DFT results

NbRbB<sub>2</sub>O<sub>6</sub> (Pmn2<sub>1</sub>, No. 31) was studied in DFT-r2SCAN, where its crystallographic density D<sub>x</sub> equals 3.49 g/cm3, its decomposition energy (negative if stable) equals -9 meV atom⁻¹ and its atomisation energy per atom equals 6.36 eV atom⁻¹.
In the lab, CaIrSi3 (I4mm) shows a band gap of 0 eV (a metal, no gap). Within DFT-r2SCAN, CaIrSi3 (I4mm) is found to have a calculated VBM–CBM gap of 0.00 eV.
Cu<sub>2</sub>Si<sub>3</sub>P<sub>5</sub> (C2, No. 5) was studied in DFT-PBEsol, where its PBEsol orientation-averaged coefficient of linear thermal expansion α at 300 K in the full quasiharmonic approximation equals 4.8 10⁻⁶/K and its PBEsol thermal expansion mode cancellation ratio −α<sub>neg</sub>/α<sub>pos</sub> at 300 K equals 19 %.
cubic cesium calcium chloride was studied in DFT-r2SCAN, where its total magnetic moment per atom equals 0.00 μB per atom.
SrUO4 (R-3m) was studied in DFT-r2SCAN, where its ε<sub>s</sub> equals 19.3.
Within DFT-r2SCAN, Pt2ZrAl (P63/mmc) is found to have an α<sub>sol</sub> (flat surface) of 52 %, a plasmonic FOM (−Re ε/Im ε) at 633 nm of 0.00, a 633 nm reflectivity of 37 %, a T<sub>vis</sub> (daylight, 10 nm thick film) of 34 %, a 633 nm reflectivity contrast between light polarizations of 17 points and a principal plasma energy ratio ħω_p,mid/ħω_p,max of 1.
Within DFT-r2SCAN, Zr3Cd (P4/mmm) (no spin) is found to have a crystallographic density D<sub>x</sub> of 7.10 g/cm3 and a DOS at the Fermi level of 0.915 per eV per atom.
In experiments on Zr0.5Ti0.5O2 (zirconium titanate, Zr/Ti disordered, Pbcn), the highest zone-centre phonon is 790 cm⁻¹ (powder, Raman spectroscopy). ordered Zr<sub>0.5</sub>Ti<sub>0.5</sub>O<sub>2</sub> (Cmm2, No. 35) was studied in DFT-r2SCAN (remark: without LO-TO splitting), where its ω<sub>max</sub>(Γ) equals 811 1/cm.
PdRaAs (P6<sub>3</sub>/mmc, No. 194) was studied in DFT-r2SCAN, where its bulk resistivity at room temperature equals 35.2 micro-ohm cm.
Within DFT-r2SCAN, Sr<sub>2</sub>H<sub>2</sub>Se (I4/mmm, No. 139) is found to have a calculated VBM–CBM gap of 2.67 eV.
Within DFT-PBEsol, Cu<sub>2</sub>Ca<sub>5</sub>H<sub>14</sub> (I4/mmm, No. 139) is found to have a crystallographic density D<sub>x</sub> of 2.83 g/cm3 and a DOS at the Fermi level of 0.09 per eV per atom.
Within DFT-PBE, PtMgLi (F-43m, No. 216) is found to have a volume of 19.2 Å³ per atom.
Within HSE06+D3, Li2Ba2SiH2 (P-3m1) is found to have a calculated VBM–CBM gap of 0.17 eV.
Li5Ir2PdPt2 (Amm2) was studied in r2SCAN+rVV10, where its largest plasma energy ħω_p along any direction equals 6.70 eV and its largest minus smallest principal plasma frequency equals 5.73 eV.
Within DFT-HSE06, Na5As2H (I41md) is found to have a calculated smallest valence-to-conduction band separation at the same k-point of 1.12 eV.
In the lab, TlAsS2 (lorandite, P21/c) shows a band gap of 2.25 eV (single crystal, polarized optical spectroscopy). Within HSE06 with spin-orbit coupling, TlAsS<sub>2</sub> (R-3, No. 148) is found to have a calculated VBM–CBM gap of 1.99 eV.
Within DFT-r2SCAN, Rb2Pb2Si4O11 (P-1) is found to have a crystallographic density D<sub>x</sub> of 4.52 g/cm3 and an atomisation energy per atom of 5.54 eV atom⁻¹.
defect chalcopyrite Al<sub>2</sub>HgSe<sub>4</sub> (I-4, No. 82) was studied in r2SCAN+rVV10, where its calculated VBM–CBM gap equals 1.96 eV.
ZnSb<sub>2</sub>O<sub>4</sub> (zinc antimonite) (P4<sub>2</sub>/mbc, No. 135) was studied in DFT-r2SCAN, where its total magnetic moment per atom equals 0.00 μB per atom.
NbRbBrCl<sub>5</sub> (P1, No. 1) was studied in DFT-HSE06, where its calculated smallest valence-to-conduction band separation at the same k-point equals 2.97 eV.
Within DFT-r2SCAN, CoLaH<sub>3</sub> (Pm-3m, No. 221) is found to have a largest atomic magnetic moment of 1.23 μ_B, a saturation magnetisation μ_0M_s of 0.00 T, a magnitude of the spin polarization at the Fermi level of 0.0 % and an E(lowest non-FM order) − E(FM) of -177.6 meV per magnetic atom.
Au2InPb3 (P-4m2) was studied in anisotropic Eliashberg theory in PBEsol, where its superconducting transition temperature from anisotropic Eliashberg theory equals 1.6 K.
α-ZrNI (Pmmn) was studied in an optimally tuned hybrid (PBE-based), where its optimally tuned α<sub>SR</sub> equals 42.9 % and its spread of the Wannier function used for tuning equals 2.26 Å².
Within derived from perturbation theory for the dielectric response (r2SCAN), rock-salt lead sulfide is found to have a refractive index for light polarised along the slowest principal axis of 3.79 and a mean Born dynamical charge on Pb of 4.47 e.